Computed values

## SnGe3S4 [C2/m], -2% biaxial strain in the (001) plane
PET-OMat-S (machine-learned potential) results
average volume per atom: 20.9 A^3/atom

## InGaAl4N6 [Cm]
GGA-PBEsol results
average volume per atom: 11.4 A^3/atom

## Ag₄AlO₆V [F222], +2% uniaxial deformation along [010]
GGA-PBE results
average volume per atom: 12.6 A^3/atom

## Al₃PbPd₄ [R3]
GGA-PBE results
average volume per atom: 16.4 A^3/atom

## HfZrO4 [Pmmn], +1.6% uniaxial strain along [001]
GGA-PBE results
average volume per atom: 11.5 A^3/atom

## BaO2 [Pnma]
GGA-PBE results
average volume per atom: 18.1 A^3/atom
measured: BaO2 (I4/mmm): volume 16.52 Å³/atom (diffraction)

## BiSe [P2₁/c]
GFN1-xTB (tight binding) results
remark: doubtful: it relaxed to a cell whose proportions differ from the given one's by over 8%
average volume per atom: 29.0 A^3/atom
measured: BiSe (Fm-3m): volume 26.87 Å³/atom (diffraction)

## S₃Se₅W₄ [P3m1], +1.5% uniaxial deformation along [0001]
rev-vdW-DF2 results
average volume per atom: 19.9 A^3/atom

## AgK₅S₃ [P6̄2m]
r²SCAN results
average volume per atom: 32.7 A^3/atom

## Sn2TiTaO6 [Pmm2], +1% biaxial strain in the (001) plane
optB88-vdW results
average volume per atom: 13.3 A^3/atom

## diamond-cubic Ge [Fd3̄m]
DFT-LDA results
average volume per atom: 21.8 A^3/atom
measured: volume 22.64 Å³/atom (298 K, diffraction)

## Mg3CdS4 [P-43m], -4.5% biaxial strain in the (111) plane
GGA-PBEsol results
average volume per atom: 21.8 A^3/atom

## SSe₂TeZn₄ [P3m1], (0001) biaxial strain, ε = -1%
r²SCAN results
average volume per atom: 23.0 A^3/atom

## IrMn₆N₂Ni [P4/mmm], 2.5 GPa
r²SCAN results
average volume per atom: 10.0 A^3/atom

## Pb2BiTaO6 [Pmm2]
rev-vdW-DF2 results
average volume per atom: 17.0 A^3/atom

## CdCl₈Li₆ [Fm3̄m]
GGA-PBEsol results
average volume per atom: 18.2 A^3/atom

## Mo₃NbTe₈ [P6̄m2]
rev-vdW-DF2 results
average volume per atom: 25.6 A^3/atom

## CdGeN₂ [P3m1], (0001) biaxial strain, ε = +2%
PET-OMat-S (machine-learned potential) results
average volume per atom: 14.4 A^3/atom

## C15 MgZn₂ [Fd3̄m]
revPBE results
average volume per atom: 17.0 A^3/atom
measured: MgZn2 (P63/mmc): volume 16.23 Å³/atom (diffraction)

## Ge₂NbSi₂Ti [F222]
GGA-PBE results
average volume per atom: 15.4 A^3/atom

## AsGaInP [P3m1]
PET-OMat-S (machine-learned potential) results
average volume per atom: 25.2 A^3/atom

## alpha-AlNaO₂, (0001) biaxial strain, ε = +2.4%
PET-OMat-S (machine-learned potential) results
average volume per atom: 10.2 A^3/atom

## TaTi [P3m1], 6 GPa
GGA-PBEsol results
average volume per atom: 16.8 A^3/atom

## MoS₄W [P6̄m2], -1% uniaxial deformation along [11̄00]
GFN1-xTB (tight binding) results
remark: doubtful: it relaxed to a cell whose proportions differ from the given one's by over 8%
average volume per atom: 17.2 A^3/atom

## Sn4S4SeTe3 [Pm]
r²SCAN+D3(BJ) results
average volume per atom: 28.5 A^3/atom

## Ge₂NbSi₂Ti₃ [Pmmm]
GGA-PBE results
average volume per atom: 15.8 A^3/atom

## rock-salt AgF [Fm3̄m], (001) biaxial strain, ε = +0.75%
PET-MAD-S 1.6 (machine-learned potential) results
average volume per atom: 15.0 A^3/atom
measured: unstrained AgF (Fm-3m): volume 14.89 Å³/atom (diffraction)

## As₃Ga₃In₂P₂ [Imm2], 1 GPa
DFT-LDA results
average volume per atom: 22.9 A^3/atom

## B2NP [R3m], -1.6% biaxial strain in the (0001) plane
GFN1-xTB (tight binding) results
average volume per atom: 8.7 A^3/atom

## Cr₂MgO₄ [Cmc2₁]
CHGNet 0.3.0 (machine-learned potential) results
average volume per atom: 9.9 A^3/atom
measured: Cr2MgO4 (Fd-3m): volume 10.33 Å³/atom (diffraction)

## F₆K₂Pb [Fm3̄m]
r²SCAN results
average volume per atom: 17.2 A^3/atom

## Sr2CrTiO6 [Fm-3m]
GGA-PBEsol results
average volume per atom: 11.3 A^3/atom